Computed values

According to SevenNet-0 (machine-learned potential), ordered Zr0.5Ti0.5Si (Pmn21) has a G_VRH of 63.28 GPa and a polycrystalline Young's modulus (Hill) of 164.7 GPa.

According to SevenNet-l3i5+D3(BJ) (machine-learned potential), ordered MgSe0.75Te0.25 (Cm) has an incompressibility of 44 GPa.

At the PBE level, MgBe3O4(010) surface (Cm) (4.3 Å thick film) shows an EA of 2.18 eV.

According to WC, HfSn2GeO8 (P-1) (remark: doubtful: it includes the strain energy of another functional's geometry) has an enthalpy of mixing ΔH_mix from the C2/m end members HfSn3O8 and HfGe3O8 of 12.93 meV/atom.

According to LDA, ordered Si0.5Sn0.5(100) surface (Pmma) (film thickness: 16.6 Å, termination: H) has an ionization potential of 4.51 eV.

According to r2SCAN, M'-lutetium tantalate has a ρ_calc of 9.771 g/cc, a ⟨dNN⟩ of 1.965 Å, a lattice parameter along the a axis of 5.054 Å, a lattice constant b of 5.427 Å, a unit-cell edge length c of 5.233 Å and a lattice angle β of the conventional cell of 96.06 °. Experimentally, it has a = 5.237, b = 5.424, c = 5.058 Å (M'-type fergusonite, P2/a, ceramic, P2/a setting, powder XRD, on the paper's own axes). Experimentally, LuTaO4 (phase not stated) has a density of 9.75 g/cm³.

According to PET-OMat-S (machine-learned potential), a neutral Mg interstitial in MgZnO2 (P3m1) (under +2% of biaxial strain in the (0001) plane, 36-atom cell, from the pure elements) has an E_form of 2.55 eV.

According to PBEsol, PdCoPt3Ni3 (P-4m2) has an average DOS within approximately ±0.4 eV of the Fermi level of 1.295 states/eV per atom, a spin polarization near EF of -43.41 % and a highest spin moment of any atom of 1.921 Bohr magnetons.